Computed values

1. Hf1 N4 Si2 (R3m, rhombohedral), -3% (112̄0) biaxial strain, out-of-plane dimension fixed: PBEsol hole mass (harmonic mean over directions) 0.992 m_e, mean in-plane stress, positive in tension -16.35 GPa
2. titanium(IV) oxide(B): GFN1-xTB (tight binding) (remark: doubtful) hole mass (harmonic mean over directions) 2.949 m_e; vs observed: TiO2 (anatase, I41/amd): hole mass 0.8 m_e (298 K)
3. Li2 Mn1 O8 V3 (R3m, rhombohedral), -1.5% [0001] uniaxial strain: revTPSS hole mass (harmonic mean over directions) 2.009 m_e, largest spin moment on one atom 4.192 μB
4. LaScO3 (P21/m): PW91 (remark: doubtful) hole mass (harmonic mean over directions) 2.391 m_e
5. ordered Hf₀.₂₅Zr₀.₂₅Ti₀.₅O₂ (Pm, monoclinic), +1.6% (001) biaxial strain, out-of-plane dimension fixed: PBE (remark: doubtful) hole mass (harmonic mean over directions) 2.721 m_e
6. ordered W₀.₅Mo₀.₅O₃ (P2₁/m, monoclinic): LDA hole mass (harmonic mean over directions) 1.688 m_e
7. ordered Cd₀.₅Zn₀.₅SnO₂ (P4/nmm, tetragonal): r²SCAN+D3(BJ) hole mass (harmonic mean over directions) 0.601 m_e
8. titanium orthosilicate (TiSiO₄) (P2, monoclinic): LAK (remark: doubtful) hole mass (harmonic mean over directions) 2.232 m_e
9. Ga1 In1 O5 Zn2 (P6₃/mmc, hexagonal), biaxially strained by +3% in the (0001) plane: PBE+D3(BJ) hole mass (harmonic mean over directions) 2.913 m_e
10. Na2PtO6 (R-3), at 6 GPa: PBEsol (remark: doubtful) hole mass (harmonic mean over directions) 2.273 m_e
11. Cs1 F6 Pb2 Tl1 (R3, rhombohedral): PBE hole mass (harmonic mean over directions) 0.695 m_e
12. ordered Ga₀.₆Al₀.₄Sb (R3m, rhombohedral): PBE+D4 hole mass (harmonic mean over directions) 0.076 m_e
13. N8 Si5 Ti1 (F4̄3m, cubic): GFN1-xTB (tight binding) (remark: doubtful) hole mass (harmonic mean over directions) 6.364 m_e
14. ordered Ga₀.₅Al₀.₅P (P4̄m2, tetragonal), biaxially strained by +1% in the (001) plane: PBE hole mass (harmonic mean over directions) 0.295 m_e, energy relative to the unstrained cell 1.568 meV/atom, mean in-plane stress, positive in tension 1.263 GPa
15. K2 Se5 Sn2 (C2/c, monoclinic): PBE (remark: doubtful) hole mass (harmonic mean over directions) 0.819 m_e
16. half-Heusler TiNiSi: PBE hole mass (harmonic mean over directions) 1.103 m_e
17. Ca1 O4 Zn3 (R3m, rhombohedral), -1.2% [112̄0] uniaxial strain: PBEsol hole mass (harmonic mean over directions) 0.991 m_e, energy relative to the unstrained cell 0.549 meV/atom, uniaxial stress, positive in tension -1.049 GPa
18. Sc3Ga2AlN6 (Cm), +1.6% biaxial strain in the (100) plane: PBE hole mass (harmonic mean over directions) 0.818 m_e, energy relative to the unstrained cell 6.088 meV/atom, mean in-plane stress, positive in tension 4.685 GPa
19. Ti2N2O (Cmc21): PBEsol (remark: doubtful) hole mass (harmonic mean over directions) 1.781 m_e
20. Cl6 Si1 Zn1 (R3̄, rhombohedral): WC (remark: doubtful) hole mass (harmonic mean over directions) 2.167 m_e
21. ordered NaBr₀.₇₅Cl₀.₂₅ (Pm3̄m, cubic): rev-vdW-DF2 hole mass (harmonic mean over directions) 1.034 m_e
22. cubic strontium tin oxide (Pm3̄m, cubic), pressure: 4 GPa: LDA (remark: doubtful) hole mass (harmonic mean over directions) 0.973 m_e
23. C3 Si2 Ti1 (P3m1, trigonal), biaxially strained by -4.5% in the (0001) plane: PBE hole mass (harmonic mean over directions) 0.826 m_e
24. B1 N2 Sc1 (P3m1, trigonal): r2SCAN hole mass (harmonic mean over directions) 1.167 m_e
25. monoclinic nickel tungsten oxide, biaxially strained by -1.5% in the (001) plane: PW91 hole mass (harmonic mean over directions) 2.231 m_e, largest spin moment on one atom 1.539 μB; vs observed: unstrained NiWO4 (P2/c): ordered moment 2.25 μB (single crystal, for Ni, single-crystal neutron diffraction)
26. Ga3B2N5 (I-4m2), +1.5% shear strain between [001] and [110]: LAK hole mass (harmonic mean over directions) 0.531 m_e, energy relative to the unstrained cell 1.066 meV/atom, shear stress 2.788 GPa
27. Hf2 O6 Sn1 (P3̄m1, trigonal): PBEsol hole mass (harmonic mean over directions) 0.975 m_e
28. ordered SnS₀.₅Se₁.₅ (P3̄m1, trigonal), pressure: 1.5 GPa: PBE+D3 hole mass (harmonic mean over directions) 0.595 m_e
29. ordered Mg₀.₂₅Zn₀.₇₅O (Cc, monoclinic), biaxially strained by -1% in the (001) plane: PBEsol hole mass (harmonic mean over directions) 0.681 m_e, energy relative to the unstrained cell 1.391 meV/atom, mean in-plane stress, positive in tension -1.745 GPa
30. B2 In1 P3 (R3, rhombohedral), +2% (112̄0) biaxial strain, out-of-plane dimension fixed: PBE+D3 hole mass (harmonic mean over directions) 0.362 m_e
31. magnesium zirconium trioxide (MgZrO₃) (Cm, monoclinic): vdW-DF2 (remark: doubtful) hole mass (harmonic mean over directions) 4.059 m_e
32. cubic strontium zirconium trioxide, biaxially strained by +2% in the (111) plane: PBEsol hole mass (harmonic mean over directions) 1.281 m_e, energy relative to the unstrained cell 9.072 meV/atom, mean in-plane stress, positive in tension 5.428 GPa